Relaxed structures from a DFT study of Pb on Te's site in TeO2 (P41212)

They can include metastable forms and reference structures, such as a clean host or a free molecule. Learned potentials proposed many of the starting structures, and made any amorphous part.

A periodic cell (32 O, 1 Pb and 15 Te atoms, charge +2), relaxed in HSE06 with forces of up to 0.17 eV/Å left:
48
Lattice="-9.6885 0 0 0 -9.6885 0 -4.8443 -4.8443 7.7035" pbc="T T T"
Te -9.408 -4.751 0.031
O -8.029 -1.277 0.447
Pb -0.369 -0.682 0.384
O -3.058 -5.897 0.538
O -8.247 -6.265 0.596
O -2.772 -1.102 0.579
O -4.164 -8.313 1.346
O -4.242 -3.453 1.372
O -8.822 -3.666 1.456
Te -2.556 -7.071 1.903
Te -2.658 -2.437 1.949
Te -7.299 -2.299 1.874
O -9.086 -8.673 2.002
Te -7.57 -7.285 2.041
O -6.061 -10.276 2.321
O -10.703 -10.556 2.448
O -6.116 -5.593 2.392
O -10.861 -5.54 2.396
O -8.34 -11.396 3.314
O -3.627 -11.356 3.326
O -3.629 -6.521 3.329
O -8.487 -6.555 3.504
Te -9.6 -9.661 3.715
Te -4.993 -9.784 3.773
Te -9.826 -4.981 3.848
Te -5.027 -5.013 3.766
O -11.292 -8.526 4.206
O -11.492 -3.697 4.326
O -6.643 -3.673 4.281
O -6.554 -8.474 4.376
O -5.577 -10.953 5.11
O -5.48 -6.097 5.221
O -10.329 -10.988 5.278
O -10.433 -6.049 5.264
Te -7.197 -12.138 5.552
Te -11.78 -12.108 5.656
Te -11.872 -7.482 5.678
Te -7.049 -7.306 5.765
O -13.077 -9.169 6.343
O -8.397 -4.06 6.258
O -8.191 -8.943 6.402
O -5.036 -13.523 6.825
O -10.978 -13.003 7.139
O -6.008 -12.587 7.111
O -10.715 -7.955 7.062
O -5.795 -7.612 7.222
Te -9.53 -14.274 7.647
Te -9.455 -9.51 7.64

A periodic cell (32 O, 1 Pb and 15 Te atoms, charge +4), relaxed in HSE06 with forces of up to 0.26 eV/Å left:
48
Lattice="-9.6885 0 0 0 -9.6885 0 -4.8443 -4.8443 7.7035" pbc="T T T"
Te -4.227 -9.463 0.05
Te -9.538 -4.621 0.108
O -7.701 -1.501 0.179
O -3.189 -1.379 0.48
O -3.008 -6.114 0.649
O -8.105 -5.982 0.668
O -1.004 -7.872 1.102
O -4.219 -3.765 1.426
O -8.966 -3.514 1.526
O -3.733 -8.526 1.681
Te -7.207 -2.476 1.812
O -9.616 -8.327 1.877
Te -2.654 -2.517 1.94
Te -7.462 -7.07 2.013
O -10.939 -10.617 2.188
O -5.963 -10.448 2.221
Te -2.512 -7.076 2.164
O -6.045 -5.764 2.338
O -10.883 -5.693 2.577
O -3.707 -11.58 3.347
O -8.213 -11.363 3.255
Te -10.23 -9.577 3.535
O -8.428 -6.556 3.547
O -3.69 -6.459 3.47
O -11.592 -8.239 3.651
Te -5.026 -9.962 3.762
Te -5.045 -5.025 3.78
Te -9.748 -5.061 3.97
O -6.874 -3.752 4.036
O -11.373 -3.602 4.15
O -6.528 -8.584 4.26
Te -7.542 -12.041 5.052
O -5.869 -11.115 5.068
O -11.291 -10.563 5.062
O -5.619 -6.042 5.221
O -10.288 -5.901 5.514
Te -11.801 -12.269 5.62
Te -7.168 -7.618 5.748
O -13.419 -12.818 6.165
Te -12.025 -7.288 6.204
O -8.189 -9.279 6.325
O -13.19 -8.883 6.478
O -7.666 -13.739 6.674
O -10.522 -12.545 6.882
O -10.619 -8.121 7.031
O -5.929 -7.856 7.159
Pb -5.279 -5.05 7.445
Te -9.418 -9.754 7.679

A periodic cell (32 O, 1 Pb and 15 Te atoms, charge +4), relaxed in DD-RSH-CAM with forces of up to 0.21 eV/Å left:
48
Lattice="-9.6885 0 0 0 -9.6885 0 -4.8443 -4.8443 7.7035" pbc="T T T"
Te -9.358 -4.755 0.01
O -8.812 -8.48 0.396
O -8.401 -1.173 0.431
O -2.815 -1.173 0.446
O -7.811 -5.855 0.618
O -3.074 -5.775 0.654
O -4.225 -8.228 1.262
O -4.211 -3.393 1.266
O -9.063 -3.571 1.4
O -9.014 -8.147 1.501
Te -7.589 -2.216 1.793
Te -2.644 -2.421 1.873
Te -2.628 -6.993 1.973
Te -7.072 -6.754 2.078
O -10.777 -10.386 2.211
O -6.209 -10.405 2.38
O -10.83 -5.662 2.442
O -5.875 -5.333 2.457
O -8.565 -11.467 3.304
O -3.608 -11.399 3.256
O -8.285 -6.366 3.393
O -3.689 -6.432 3.397
Te -9.809 -9.887 3.707
Te -5.092 -9.948 3.791
Te -9.821 -5.025 3.86
Te -4.888 -4.842 4.001
O -11.389 -8.68 4.262
O -6.572 -8.568 4.341
O -6.612 -3.792 4.3
O -11.556 -3.854 4.444
O -10.395 -11.057 5.091
O -5.525 -11.122 5.159
O -10.294 -6.247 5.158
O -5.41 -5.952 5.398
Te -11.853 -12.159 5.596
Te -7.294 -7.62 5.727
Te -11.845 -7.537 5.662
Te -7.067 -12.431 5.754
O -8.547 -4.123 6.189
O -8.326 -9.146 6.281
O -13.171 -9.027 6.308
O -10.705 -8.054 7.02
O -6.037 -13.301 7.058
O -10.973 -12.854 7.094
O -5.999 -7.812 7.106
Te -9.638 -14.201 7.635
Pb -5.562 -5.63 7.588
Te -9.506 -9.534 7.699

A periodic cell (32 O, 1 Pb and 15 Te atoms, charge +4, net moment 2 μB), relaxed in DD-RSH-CAM with forces of up to 0.94 eV/Å left:
48
Lattice="-9.6885 0 0 0 -9.6885 0 -4.8443 -4.8443 7.7035" pbc="T T T"
Te -9.372 -4.733 0.022
Te -4.665 -4.69 0
O -8.692 -8.306 0.139
O -2.833 -1.208 0.46
O -8.414 -1.105 0.469
O -7.785 -5.779 0.654
O -3.083 -5.794 0.65
O -9.103 -8.097 1.228
O -4.207 -8.253 1.258
O -4.228 -3.418 1.297
O -9.098 -3.521 1.394
Te -7.597 -2.189 1.798
Te -2.651 -2.455 1.889
Te -2.626 -7.003 1.974
Te -7.084 -6.77 2.071
O -10.797 -10.401 2.236
O -6.194 -10.418 2.393
O -10.853 -5.645 2.45
O -5.888 -5.374 2.501
O -8.556 -11.444 3.317
O -3.602 -11.428 3.282
O -3.694 -6.463 3.401
O -8.337 -6.447 3.365
Te -9.801 -9.865 3.698
Te -5.086 -9.964 3.814
Te -9.814 -5.037 3.857
Te -4.88 -4.876 4.025
O -11.387 -8.684 4.281
O -6.599 -3.816 4.33
O -6.565 -8.59 4.356
O -11.506 -3.824 4.426
O -10.348 -11.021 5.108
O -5.523 -11.134 5.184
O -10.298 -6.237 5.169
O -5.403 -5.979 5.426
Te -11.808 -12.13 5.576
Te -7.289 -7.629 5.736
Te -11.847 -7.534 5.673
Te -7.072 -12.463 5.782
O -8.547 -4.154 6.18
O -8.336 -9.144 6.284
O -13.184 -9.006 6.317
O -10.709 -8.051 7.034
O -6.08 -13.336 7.109
O -10.931 -12.826 7.079
O -6.002 -7.842 7.119
Te -9.642 -14.21 7.632
Pb -5.582 -5.652 7.625

A periodic cell (32 O, 1 Pb and 15 Te atoms, charge +3, net moment 1 μB), relaxed in DD-RSH-CAM with forces of up to 0.69 eV/Å left:
48
Lattice="-9.6885 0 0 0 -9.6885 0 -4.8443 -4.8443 7.7035" pbc="T T T"
Te -9.384 -4.762 0.023
O -8.299 -1.351 0.386
O -2.822 -1.111 0.441
O -8.853 -8.625 0.459
O -7.89 -5.929 0.579
O -3.083 -5.823 0.612
O -4.172 -8.286 1.253
O -4.179 -3.402 1.29
O -9.014 -3.653 1.461
O -8.996 -8.245 1.639
Te -7.535 -2.28 1.814
Te -2.619 -2.36 1.853
Te -2.627 -7.015 1.95
Te -7.225 -6.895 2.039
O -10.759 -10.359 2.204
O -6.203 -10.379 2.397
O -10.884 -5.623 2.446
O -5.981 -5.426 2.424
O -3.605 -11.353 3.231
O -8.564 -11.446 3.269
O -3.728 -6.47 3.349
O -8.347 -6.393 3.409
Te -9.784 -9.86 3.705
Te -5.08 -9.919 3.793
Te -9.841 -5.032 3.857
Te -4.951 -4.867 3.898
O -6.642 -3.762 4.244
O -11.388 -8.68 4.281
O -6.527 -8.514 4.404
O -11.58 -3.85 4.461
O -10.39 -11.061 5.068
O -5.538 -11.104 5.144
O -10.322 -6.238 5.171
O -5.415 -5.901 5.382
Te -11.832 -12.161 5.63
Te -7.113 -12.394 5.695
Te -11.867 -7.531 5.673
Te -7.216 -7.509 5.772
O -8.549 -4.153 6.148
O -13.177 -9.034 6.331
O -8.276 -9.038 6.33
O -6.105 -13.196 7.018
O -10.73 -8.032 7.045
O -10.899 -12.845 7.092
O -5.94 -7.704 7.165
Te -9.596 -14.244 7.62
Pb -5.441 -5.467 7.624
Te -9.477 -9.503 7.691

A periodic cell (32 O, 1 Pb and 15 Te atoms, charge +2, net moment 2 μB), relaxed in DD-RSH-CAM with forces of up to 0.45 eV/Å left:
48
Lattice="-9.6885 0 0 0 -9.6885 0 -4.8443 -4.8443 7.7035" pbc="T T T"
Te -9.444 -4.688 0.003
O -7.744 -5.79 0.465
O -8.116 -1.297 0.473
O -3.113 -1.178 0.516
O -3.153 -5.934 0.558
O -8.621 -8.326 0.677
O -4.068 -8.423 1.388
O -9.049 -3.601 1.444
O -4.194 -3.545 1.383
Te -7.235 -6.87 1.89
Te -7.494 -2.297 1.905
Te -2.711 -2.348 1.914
Te -2.637 -7.031 1.955
O -6.173 -10.433 2.438
O -10.902 -10.35 2.352
O -11.132 -5.435 2.549
O -6.12 -5.387 2.516
O -8.651 -6.568 3.025
O -8.573 -11.418 3.299
O -3.724 -11.448 3.324
O -3.832 -6.56 3.301
Te -9.813 -9.828 3.749
Te -5.079 -9.927 3.848
Te -9.88 -5.047 3.849
Te -4.979 -4.963 3.939
O -11.409 -8.687 4.393
O -6.604 -8.582 4.372
O -6.577 -3.732 4.392
O -11.425 -3.837 4.695
O -10.267 -6.308 5.141
O -10.246 -10.983 5.165
O -5.585 -11.027 5.254
O -5.502 -6.056 5.335
Te -11.873 -7.486 5.737
Te -7.144 -12.34 5.784
Te -11.713 -12.089 5.803
Te -7.194 -7.563 5.777
O -8.453 -4.207 6.244
O -8.396 -9.041 6.308
O -13.268 -8.915 6.303
O -10.784 -8.002 7.139
O -13.218 -13.418 7.163
O -6.152 -12.966 7.219
O -10.639 -12.596 7.232
O -6.023 -7.961 7.175
Te -9.529 -14.293 7.692
Te -9.533 -9.533 7.702
Pb -5.313 -5.317 7.69

A periodic cell (32 O, 1 Pb and 15 Te atoms, charge +1, net moment 1 μB), relaxed in DD-RSH-CAM with forces of up to 0.18 eV/Å left:
48
Lattice="-9.6885 0 0 0 -9.6885 0 -4.8443 -4.8443 7.7035" pbc="T T T"
Te -4.632 -9.45 0
Te -9.435 -4.7 0.02
Pb -0.221 -0.508 0.3
O -7.824 -1.307 0.452
O -8.289 -6.254 0.649
O -3.069 -5.979 0.554
O -3.076 -1.162 0.632
O -4.14 -8.36 1.423
O -8.85 -3.629 1.417
O -4.164 -3.584 1.432
Te -2.585 -7.091 1.948
Te -7.264 -2.315 1.871
O -9.096 -8.61 1.999
Te -7.638 -7.3 2.04
Te -2.696 -2.364 1.978
O -6.026 -10.319 2.31
O -6.122 -5.6 2.4
O -10.813 -10.482 2.534
O -10.925 -5.56 2.469
O -8.323 -11.375 3.281
O -3.668 -6.513 3.328
O -3.705 -11.397 3.372
O -8.507 -6.521 3.498
Te -9.685 -9.685 3.735
Te -5.034 -9.803 3.767
Te -5.062 -5.044 3.765
Te -9.842 -5.029 3.862
O -11.294 -8.512 4.31
O -6.584 -8.503 4.327
O -6.708 -3.686 4.275
O -11.457 -3.691 4.398
O -5.726 -10.926 5.058
O -10.299 -10.975 5.246
O -5.562 -6.116 5.19
O -10.429 -6.064 5.281
Te -7.295 -12.121 5.45
Te -11.721 -12.09 5.688
Te -11.842 -7.487 5.776
Te -7.04 -7.415 5.772
O -8.264 -13.725 6.423
O -4.818 -13.051 6.373
O -13.034 -9.151 6.403
O -8.208 -9.027 6.417
O -5.894 -12.603 6.891
O -10.845 -12.886 7.128
O -10.644 -7.99 7.086
O -5.805 -7.862 7.095
Te -9.432 -9.55 7.683

A periodic cell (32 O, 1 Pb and 15 Te atoms), relaxed in DD-RSH-CAM with forces of up to 0.17 eV/Å left:
48
Lattice="-9.6885 0 0 0 -9.6885 0 -4.8443 -4.8443 7.7035" pbc="T T T"
Te -9.485 -4.705 0.02
Te -4.646 -4.645 0.001
O -8.113 -1.279 0.484
O -3.092 -1.1 0.491
O -8.022 -6.015 0.597
O -3.132 -5.946 0.592
O -4.171 -8.371 1.354
O -8.98 -3.625 1.445
O -4.134 -3.493 1.356
O -8.953 -8.357 1.642
Te -7.493 -2.297 1.927
Te -2.587 -2.222 1.872
Te -7.471 -7.115 2.002
Te -2.619 -7.084 1.958
O -10.867 -10.338 2.324
O -6.19 -10.393 2.481
O -10.947 -5.584 2.465
O -6.111 -5.531 2.539
O -8.561 -11.458 3.321
O -3.672 -11.362 3.265
O -3.711 -6.569 3.364
O -8.51 -6.541 3.422
Te -9.841 -9.84 3.805
Te -5.049 -9.893 3.852
Te -9.858 -5.015 3.852
Te -4.997 -4.995 3.898
O -11.414 -8.554 4.342
O -11.375 -3.656 4.279
O -6.515 -8.511 4.441
O -6.615 -3.714 4.381
O -10.369 -10.95 5.172
O -5.551 -11.032 5.223
O -10.432 -6.099 5.24
O -5.49 -6.013 5.389
Te -11.953 -12.31 5.701
Te -11.929 -7.462 5.747
Te -7.142 -12.336 5.777
Te -7.067 -7.431 5.836
O -13.192 -4.108 6.052
O -8.468 -4.136 6.26
O -13.214 -9.016 6.352
O -8.336 -8.976 6.35
O -10.857 -12.864 7.108
O -10.79 -7.974 7.112
O -6.121 -12.956 7.217
O -5.943 -7.935 7.215
Pb -14.273 -14.275 7.695
Te -9.548 -14.328 7.685

A periodic cell (32 O, 1 Pb and 15 Te atoms, charge -2), relaxed in DD-RSH-CAM with forces of up to 0.13 eV/Å left:
48
Lattice="-9.6885 0 0 0 -9.6885 0 -4.8443 -4.8443 7.7035" pbc="T T T"
Te -9.478 -4.712 0.008
Te -4.655 -4.654 0
Pb -0.078 -0.078 0
O -7.757 -1.3 0.472
O -8.079 -6.052 0.563
O -3.125 -5.923 0.578
O -3.094 -1.083 0.586
O -4.174 -8.341 1.356
O -8.938 -3.603 1.382
O -4.126 -3.502 1.351
O -8.99 -8.408 1.614
Te -7.606 -7.233 1.946
Te -2.582 -7.092 1.904
Te -7.375 -2.306 1.922
Te -2.584 -2.218 1.945
O -10.884 -5.575 2.441
O -6.07 -5.43 2.421
O -6.116 -10.37 2.476
O -11.036 -10.381 2.572
O -8.566 -11.409 3.221
O -3.749 -11.434 3.308
O -3.646 -6.537 3.301
O -8.481 -6.51 3.427
Te -5.019 -4.972 3.822
Te -9.817 -9.862 3.882
Te -5.009 -9.853 3.852
Te -9.838 -4.994 3.852
O -11.354 -3.636 4.277
O -6.589 -8.593 4.396
O -11.381 -8.489 4.404
O -6.565 -3.721 4.484
O -5.538 -6.191 5.132
O -5.525 -10.96 5.228
O -10.275 -10.912 5.284
O -10.419 -6.04 5.264
Te -12.078 -12.45 5.758
Te -7.151 -12.218 5.783
Te -11.936 -7.425 5.8
Te -7.063 -7.428 5.759
O -13.253 -4.146 6.089
O -13.186 -9.017 6.348
O -8.447 -4.092 6.322
O -8.346 -8.97 6.353
O -10.897 -12.924 7.141
O -10.767 -7.969 7.126
O -5.927 -7.938 7.118
O -6.144 -12.601 7.232
Te -9.557 -14.323 7.696

A periodic cell (32 O, 1 Pb and 15 Te atoms, charge -1, net moment 1 μB), relaxed in DD-RSH-CAM with forces of up to 0.20 eV/Å left:
48
Lattice="-9.6885 0 0 0 -9.6885 0 -4.8443 -4.8443 7.7035" pbc="T T T"
Te -9.486 -4.695 0.008
O -7.908 -1.27 0.496
O -3.058 -1.083 0.54
O -8.069 -6.039 0.559
O -3.123 -5.941 0.571
O -4.161 -8.361 1.359
O -8.953 -3.605 1.405
O -4.131 -3.498 1.353
O -8.987 -8.388 1.607
Te -7.565 -7.194 1.945
Te -2.601 -7.087 1.923
Te -7.42 -2.308 1.935
Te -2.583 -2.222 1.918
O -10.912 -5.578 2.445
O -6.09 -5.485 2.448
O -10.949 -10.382 2.46
O -6.143 -10.387 2.474
O -8.546 -11.446 3.287
O -3.714 -11.406 3.29
O -3.677 -6.549 3.324
O -8.496 -6.528 3.413
Te -5.021 -4.995 3.837
Te -9.834 -9.87 3.862
Te -5.028 -9.876 3.852
Te -9.848 -5.008 3.85
O -11.369 -3.658 4.287
O -6.557 -8.566 4.414
O -11.392 -8.53 4.374
O -6.598 -3.711 4.414
O -5.541 -10.994 5.228
O -5.529 -6.113 5.238
O -10.321 -10.941 5.251
O -10.42 -6.076 5.251
Te -12.035 -12.411 5.753
Te -7.148 -12.274 5.763
Te -11.928 -7.45 5.771
Te -7.062 -7.427 5.781
O -13.234 -4.14 6.092
O -13.208 -9.01 6.338
O -8.339 -8.973 6.349
O -8.451 -4.115 6.292
O -10.884 -12.916 7.142
O -10.786 -7.972 7.128
O -6.119 -12.757 7.21
O -5.925 -7.9 7.163
Pb -14.454 -14.455 7.701
Te -9.537 -14.332 7.693
Te -9.491 -9.494 7.701

A periodic cell (32 O, 1 Pb and 15 Te atoms, charge +2), relaxed in DD-RSH-CAM with forces of up to 0.17 eV/Å left:
48
Lattice="-9.6885 0 0 0 -9.6885 0 -4.8443 -4.8443 7.7035" pbc="T T T"
Te -9.371 -4.735 0.047
Pb -0.396 -0.678 0.431
O -8.075 -1.26 0.496
O -8.319 -6.277 0.63
O -3.065 -5.839 0.584
O -2.739 -1.077 0.613
O -4.138 -8.27 1.291
O -4.249 -3.409 1.342
O -8.789 -3.669 1.456
Te -2.572 -7.036 1.898
Te -2.688 -2.423 1.94
Te -7.318 -2.265 1.881
O -9.111 -8.679 2.014
Te -7.634 -7.299 2.044
O -6.09 -10.266 2.363
O -6.165 -5.632 2.397
O -10.879 -5.547 2.419
O -10.691 -10.559 2.469
O -8.352 -11.391 3.305
O -3.647 -11.349 3.299
O -3.654 -6.508 3.296
O -8.523 -6.56 3.491
Te -9.604 -9.686 3.73
Te -5.057 -5.036 3.724
Te -5.022 -9.805 3.795
Te -9.841 -5.005 3.844
O -11.266 -8.543 4.221
O -11.471 -3.711 4.338
O -6.638 -3.692 4.288
O -6.512 -8.502 4.441
O -5.579 -10.993 5.098
O -10.347 -10.998 5.213
O -10.463 -6.059 5.237
O -5.494 -6.121 5.15
Te -7.165 -12.182 5.561
Te -11.763 -12.12 5.63
Te -11.835 -7.5 5.667
Te -7.004 -7.293 5.769
O -8.39 -4.069 6.253
O -13.025 -9.169 6.402
O -8.126 -8.905 6.46
O -5.076 -13.612 6.823
O -10.66 -7.954 7.01
O -10.921 -12.97 7.092
O -6.022 -12.646 7.092
O -5.754 -7.528 7.208
Te -9.52 -14.23 7.633
Te -9.417 -9.469 7.629

A periodic cell (32 O, 1 Pb and 15 Te atoms, charge +4), relaxed in DD-RSH-CAM with forces of up to 0.15 eV/Å left:
48
Lattice="-9.6885 0 0 0 -9.6885 0 -4.8443 -4.8443 7.7035" pbc="T T T"
Te -4.186 -9.453 0.049
Te -9.512 -4.568 0.113
O -7.605 -1.536 0.171
O -3.203 -1.375 0.491
O -3.036 -6.115 0.705
O -8.144 -5.931 0.744
O -1.055 -7.871 1.15
O -4.203 -3.746 1.381
O -8.947 -3.444 1.493
O -3.719 -8.531 1.664
Te -7.181 -2.471 1.797
O -9.682 -8.321 1.931
Te -2.681 -2.504 1.925
Te -7.506 -7.04 2.048
O -10.992 -10.607 2.196
O -5.994 -10.45 2.212
Te -2.541 -7.089 2.185
O -6.079 -5.778 2.379
O -10.94 -5.73 2.632
O -8.173 -11.403 3.249
O -3.767 -11.575 3.281
O -3.739 -6.501 3.447
Te -10.297 -9.579 3.532
O -11.638 -8.255 3.642
O -8.469 -6.532 3.557
Te -5.036 -9.989 3.726
Te -5.058 -5.061 3.789
Te -9.792 -5.064 3.966
O -6.849 -3.797 4.077
O -11.41 -3.62 4.164
O -6.515 -8.605 4.286
Te -7.514 -12.057 5.004
O -5.864 -11.14 4.999
O -11.374 -10.59 4.999
O -5.627 -6.038 5.227
O -10.304 -5.872 5.513
Te -11.761 -12.276 5.62
Te -7.145 -7.655 5.755
O -13.359 -12.75 6.224
Te -11.982 -7.298 6.204
O -8.11 -9.294 6.372
O -13.119 -8.865 6.54
O -7.607 -13.753 6.728
O -10.418 -12.511 6.788
O -10.543 -8.149 6.916
O -5.884 -7.844 7.125
Pb -5.326 -4.986 7.424
Te -9.371 -9.749 7.668

A periodic cell (32 O and 16 Te atoms), relaxed in HSE06 with forces of up to 0.13 eV/Å left:
48
Lattice="-9.6885 0 0 0 -9.6885 0 -4.8443 -4.8443 7.7035" pbc="T T T"
Te -9.524 -9.503 0.029
Te -4.684 -9.505 0.031
Te -9.525 -4.663 0.03
Te -4.678 -4.656 0.032
O -7.938 -5.952 0.547
O -3.104 -5.963 0.543
O -7.94 -1.116 0.537
O -3.107 -1.119 0.541
O -8.993 -8.383 1.427
O -4.15 -8.375 1.428
O -8.988 -3.532 1.421
O -4.143 -3.532 1.429
Te -7.408 -7.084 1.942
Te -2.567 -7.091 1.937
Te -7.411 -2.241 1.936
Te -2.562 -2.236 1.943
O -6.081 -10.358 2.462
O -10.93 -10.346 2.456
O -10.927 -5.514 2.458
O -6.081 -5.516 2.47
O -8.512 -11.398 3.349
O -3.653 -11.399 3.367
O -8.505 -6.564 3.366
O -3.654 -6.556 3.362
Te -9.827 -9.832 3.876
Te -4.986 -9.832 3.884
Te -9.836 -4.992 3.883
Te -4.976 -4.987 3.884
O -6.586 -8.551 4.403
O -11.426 -8.549 4.406
O -11.434 -3.707 4.398
O -6.577 -3.708 4.412
O -10.346 -10.975 5.263
O -5.501 -10.971 5.276
O -10.348 -6.126 5.276
O -5.493 -6.127 5.272
Te -11.947 -12.253 5.787
Te -7.105 -12.259 5.797
Te -11.953 -7.418 5.798
Te -7.098 -7.416 5.796
O -13.278 -8.969 6.307
O -8.434 -8.961 6.314
O -13.28 -4.118 6.313
O -8.429 -4.123 6.317
O -10.86 -12.79 7.213
O -6.017 -12.79 7.227
O -10.867 -7.952 7.228
O -6.015 -7.951 7.225
